Calculated properties

| Compound | Symmetry | System | Theory | Remark | Result | measured |
|---|---|---|---|---|---|---|
| SnSi7C8 | Pm | (001) biaxial strain, ε = -0.75% | GFN1-xTB (tight binding) | - | hole mass (harmonic mean over directions) 1.153 m_e; energy relative to the unstrained cell 1.928 meV/atom; mean in-plane stress, positive in tension -3.635 GPa | - |
| scandium(III) nitride | F-43m | fixed InN cell | DFT (PBEsol) | - | shear modulus (Hill average) 47.78 GPa; Young's modulus (Hill average) 123.0 GPa; elastic constant C11 135.8 GPa; elastic constant C12 76.50 GPa; elastic constant C44 65.78 GPa | - |
| lutetium iridium cobalt carbide (Lu2IrCoC2) | Pmmm | - | DFT (PBEsol) | doubtful | formation energy -0.5 eV/atom | - |
| yttrium scandium indium nitride (Y2ScInN4) | Cm | -1.5% [100] uniaxial strain | DFT-LDA | - | hole mass (harmonic mean over directions) 0.588 m_e | - |
| Zn2SSe | P3m1 | (0001) biaxial strain, ε = -4.5% | DFT (PBE) | - | hole mass (harmonic mean over directions) 0.370 m_e | - |
| WSiC2 | Cm | (001) biaxial strain, ε = -0.8% | r2SCAN meta-GGA | - | lattice constant a 14.23 Å; lattice constant b 3.086 Å; lattice constant c 6.431 Å; density 8.525 g/cm³; mean distance to the nearest neighbour 1.902 Å; shortest distance from Si to its first shell of neighbours 1.835 Å | - |
| Na-Pb compound NaPb3 | P4/mmm | - | DFT-LDA | doubtful | volume 27 Å³/atom | NaPb3 (Pm-3m): volume = 28.93 Å³/atom (diffraction) |
| lithium magnesium germanate | C2/m | - | PBE+D3(BJ) | doubtful | hole mass (harmonic mean over directions) 1.193 m_e | - |
| Ni4Ag5Sn3 | P3m1 | at 3 GPa | DFT (PBEsol) | - | lattice constant a 4.395 Å; lattice constant c 10.94 Å; density 10.25 g/cm³; mean distance to the nearest neighbour 2.603 Å; shortest distance from Ag to its first shell of neighbours 2.580 Å; longest distance from Ag to its first shell of neighbours 3.434 Å | - |
| monoclinic hafnium(IV) oxide | - | - | PET-MAD-S 1.6+D3(BJ) (machine-learned potential) | - | volume 11 Å³/atom | volume = 11.53 Å³/atom (diffraction) |
| Ru-Mo compound Ru3Mo | Pmmm | - | PET-MAD-S 1.6 (machine-learned potential) | - | formation energy 0.1 eV/atom | - |
| Pb2ZrTiO6 | Amm2 | - | revPBE | - | computed band gap 2.4 eV | - |
| indium gallium phosphide (In3GaP4) | Amm2 | under +2.25% shear between [100] and [010] | DFT (PBEsol) | - | lowest optical phonon at the zone centre (negative if imaginary) 51.19 cm⁻¹ | - |
| sodium fluoride | F-43m | - | HSE06 hybrid DFT | - | computed smallest direct gap 7.865 eV | NaF (Fm-3m): band gap = 11.5 eV (approximate) |
| CuIn3As2Se2 | P-4m2 | - | DFT (PBEsol) | - | formation energy -0.3 eV/atom | - |
| ScInSe3 | P3m1 | - | PBE+D3(BJ) | - | electron effective mass 0.66 m_e | - |
| GaB6As5Sb2 | R3m | - | PET-MAD-S 1.6 (machine-learned potential) | without LO-TO splitting | highest zone-center phonon 684 cm-1 | - |
| lead titanium tantalum oxide (Pb2TiTaO6) | P4/mmm | +0.5% [100] uniaxial strain | DFT (PBE) | - | density of states within about 0.2 eV of the Fermi level 0.304 states/eV per atom; spin polarisation near the Fermi level 29.14 %; energy relative to the unstrained cell 0.264 meV/atom; uniaxial stress, positive in tension 1.263 GPa | - |
| cubic strontium titanium trioxide | Pm-3m | -0.5% [001] uniaxial strain | DFT (PBEsol) | - | lowest optical phonon at the zone centre (negative if imaginary) -76.78 cm⁻¹; mean electronic relative permittivity 6.352 | unstrained SrTiO3 (Pm-3m): electronic permittivity = 6.1 (refractive index squared) |
| MoSSe | P-6m2 | +1.8% shear strain between [1-100] and [11-20] | PBE+D3(BJ) | - | mean distance to the nearest neighbour 2.458 Å; shortest distance from Mo to its first shell of neighbours 2.406 Å; longest distance from Mo to its first shell of neighbours 2.521 Å | - |
| magnesium mercury oxide (MgHgO2) | P3m1 | - | DFT (PBEsol) | without LO-TO splitting | highest zone-center phonon 566 cm-1 | - |
| Ge3Si | P63mc | - | r2SCAN meta-GGA | - | computed band gap 0.3 eV | - |
| titanium yttrium scandium oxide (Ti2YScO6) | P3m1 | under 1.5 GPa pressure | DFT (PBE) | - | density of states within about 0.2 eV of the Fermi level 0.409 states/eV per atom; spin polarisation near the Fermi level 93.92 %; largest spin moment on one atom 0.908 μB | - |
| Sn2CGe | P3m1 | +2% [0001] uniaxial strain | DFT (PBEsol) | - | density of states within about 0.2 eV of the Fermi level 0.280 states/eV per atom; mean Fermi velocity 4.106 10⁵ m/s | - |
| In2CTe | R3m | under biaxial strain of +2% in the (0001) plane, other dimensions fixed | DFT (PBEsol) | - | mean distance to the nearest neighbour 2.381 Å; shortest distance from In to its first shell of neighbours 2.180 Å; longest distance from In to its first shell of neighbours 2.348 Å | - |
| indium gallium scandium arsenide (InGaScAs3) | I4mm | - | rev-vdW-DF2 | doubtful: it includes the strain energy of another functional's geometry | formation energy -0.4 eV/atom | - |
| cobalt vanadium oxide (CoVO4) | Cmmm | - | vdW-DF-C09 | - | formation energy -2.0 eV/atom | - |
| VWSe2Te2 | P3m1 | - | r2SCAN meta-GGA | doubtful: it includes the strain energy of another functional's geometry | formation energy -0.5 eV/atom | - |
| BiSbSe3 | - | 2D sheet, both in-plane lattice constants changed by +4% | rev-vdW-DF2 | doubtful | electron affinity 5.8 eV | - |
| α-cristobalite germanium(IV) oxide | - | - | DFT-LDA | - | volume 13 Å³/atom | GeO2 (P42/mnm): volume = 9.20 Å³/atom (diffraction) |
| zinc-blende indium monoantimonide | F-43m | -1% [001] uniaxial strain | HSE03 | doubtful: the step to a band edge, which was taken from another method's bands, may not hold here | computed band gap 0.0 eV | unstrained InSb (sphalerite, F-43m): band gap = 0.18 eV (at Γ) |
| ZrSn3S6Te2 | Cm | +3.6% biaxial strain in the (001) plane, other dimensions held | DFT (PBE) | - | mean distance to the nearest neighbour 2.639 Å; shortest distance from Zr to its first shell of neighbours 2.528 Å; longest distance from Zr to its first shell of neighbours 2.602 Å | - |